DFT results

According to hybrid DFT (HSE06), ZnAlGaSe3Te (P1, No. 1) has a calculated bandgap energy of 2.57 eV. According to DFT-PBEsol, chalcostibite CuSbS2 (Pnma) (-2.4% biaxial strain in the (001) plane) has a calculated bandgap energy of 0.69 eV. Experiment gives CuSbS2 (Pnma) an optical gap of 1.4 eV (taken as an indirect edge, at an unstated temperature, by diffuse reflectance, on a powder).